| crystal | space group | system | functional | remark | result | experiment |
|---|---|---|---|---|---|---|
| ordered Cd0.5Zn0.5S | P3m1, No. 156 | point defect Sb_Cd, 25% Sb | optB88-vdW | doubtful | total magnetic moment per cell 0.312 Bohr magnetons; maximum atom-resolved spin moment 0.172 Bohr magnetons | - |
| B1 ScN | - | (001) slab, 4.5 Å film | LDA (VWN) | doubtful: it includes the strain energy of another functional's geometry | surface energy per unit area 1.51 J/m^2 | - |
| Al2Cu | P-3m1 | Sn substituting for Al, 1 in 18 | MACE-MPA-0 (machine-learned potential) | - | energy of substitution 0.77 eV | - |
| VSi2 | - | slab model of the (001) surface, about 10 Å thick, with Nb for the outermost V | RPBE | - | mean density of states in a window of roughly ±0.2 eV centred on EF 0.634 states/eV per atom | - |
| BeGeAs2 | R3m | (11-20) surface, 5.7 Å film | PBE+D3(BJ) | - | work function 5.31 eV | - |
| CuSn4 | Ccce, No. 68 | (110) slab, 5.7 Å film | DFT-PBE | - | work function 4.24 eV | - |
| Cu2WS2Se2 | Fmm2, No. 42 | - | MACE-MPA-0+D3(BJ) (machine-learned potential) | without LO-TO splitting | highest phonon wavenumber at q = 0 (without LO–TO splitting) 403 1/cm | - |
| ordered NaLiTe0.5Se0.5 | R3m, No. 160 | - | PBE0 | - | calculated widest band gap in the vicinity of the Fermi level 3.653 eV; calculated electronic gap between occupied and empty levels 3.653 eV | - |
| Mg2SeTe | Pmn21 | As substituting for Te, 1 in 8 | DFT-PBEsol | doubtful: the moment doesn't fit the electron count, so bands are partly filled on this k-mesh | total magnetic moment per cell 0.778 Bohr magnetons; maximum atom-resolved spin moment 0.193 Bohr magnetons | - |
| hübnerite (MnWO4) | - | point defect Mo_W, 1 in 4 | PBEsol+U | - | calculated widest band gap in the vicinity of the Fermi level 1.097 eV; calculated electronic gap between occupied and empty levels 1.097 eV | - |
| MgGeN2 | P3m1 | (11-20) surface, 8.0 Å film | PBE+D3 | - | E_vac − E_CBM 3.94 eV | - |
| HfCoNiSi2 | C2/m, No. 12 | - | DFT-PBEsol | - | volume per atom 13.1 A^3/atom | - |
| rock-salt NbC | Fm-3m, No. 225 | - | DFT-PBEsol | - | volume per atom 11.0 A^3/atom | volume = 11.16 Å³/atom (diffraction) |
| ordered Cs0.75Rb0.25Br0.5I0.5 | R-3m, No. 166 | (10-10) slab, 6.0 Å film | DFT-PBEsol | - | mean nearest-neighbour (NN) spacing 3.459 Å; vertical distance between the film's topmost and bottommost nuclei 7.705 Å; minimum interatomic distance 3.186 Å | - |
| Ti2GaAs3 | P-6m2, No. 187 | neutral point defect V_Ga, 24-atom cell, from the pure elements | DFT-PBEsol | doubtful: it includes the strain energy of another functional's geometry | E_f 0.50 eV | - |
| InP | P63/mmc, No. 194 | (10-10) slab, 6.7 Å film | DFT (LDA) | - | mean density of states in a window of roughly ±0.2 eV centred on EF 0.492 states/eV per atom | - |
| D023 ZrAl3 | I4/mmm | - | DFT-PBE | - | E_f -0.49 eV atom⁻¹ | formation enthalpy = -206.4 kJ/mol (D023 tetragonal (tI16), 298 K, solution calorimetry in liquid Al) |
| In5P3As2 | I-4m2 | (100) surface, 8.6 Å film | WC | - | E_vac − E_CBM 3.91 eV | - |
| CdHgSSe | P3m1 | - | MACE-MPA-0 (machine-learned potential) | without LO-TO splitting | highest phonon wavenumber at q = 0 (without LO–TO splitting) 223 1/cm | - |
| ordered Si1.5Ge0.5C | I-4m2, No. 119 | (100) slab, 9.8 Å film | DFT (LDA) | - | work function 4.60 eV | - |
| Zr2Ir | I4/mcm, No. 140 | - | DFT-PBEsol | - | mean density of states in a window of roughly ±0.4 eV centred on EF 1.133 states/eV per atom | - |
| Ag2InN2I | I-4m2, No. 119 | (100) slab, 8.5 Å film | PET-OMAD-S (machine-learned potential) | - | surface energy per unit area 0.56 J/m^2 | - |
| ordered CaSn0.5Ge0.5 | Amm2, No. 38 | - | DFT (r2SCAN) | - | length of lattice vector a 4.188 Å; cell length b 4.715 Å; c-axis length 11.18 Å; mass per unit volume 4.086 g/cc; mean nearest-neighbour (NN) spacing 2.956 Å; minimum interatomic distance 2.757 Å | - |
| antiperovskite Na3OCl | - | point defect Li_Na, 1 in 24 | HSE06@PBE | - | calculated widest band gap in the vicinity of the Fermi level 3.765 eV; calculated electronic gap between occupied and empty levels 3.765 eV | - |
| V3Sb2 | R-3m | - | optB86b-vdW | - | mean density of states in a window of roughly ±0.4 eV centred on EF 0.810 states/eV per atom | - |
| IrO2 | - | slab model of the (100) surface, about 11 Å thick | r2SCAN+SOC | - | calculated energy gap 0.00 eV | - |
| ordered Mg0.75Zn0.25Se0.5S0.5 | Cm, No. 8 | - | DFT-PBEsol | - | mixing enthalpy with respect to Cm Mg3ZnSe4 and Cm Mg3ZnS4 8.794 meV atom⁻¹ | - |
| Y2CH2 | P-3m1, No. 164 | (11-20) slab, 7.3 Å film | revPBE | doubtful: it includes the strain energy of another functional's geometry | surface energy per unit area 1.41 J/m^2 | - |
| In2GaN2As | P3m1 | (11-20) surface, 5.4 Å film | DFT-PBEsol | - | VBM depth below vacuum 4.77 eV | - |
| ZnAlInSe4 | I-4, No. 82 | neutral point defect Al_In, 35-atom cell, from the pure elements | r2SCAN+rVV10 | doubtful: it includes the strain energy of another functional's geometry | E_f -0.73 eV | - |
| 2H-PbI2 | P-3m1 | sheet, 2 layers | r2SCAN+D3(BJ) | - | VBM depth below vacuum 6.59 eV | - |
| ordered Zr3Co2Ge0.5Si2.5 | Cm, No. 8 | substitutional vanadium impurity at the Zr site (site 5 of 6), 8.33% V | DFT (LDA) | - | mean density of states in a window of roughly ±0.4 eV centred on EF 0.749 states/eV per atom | - |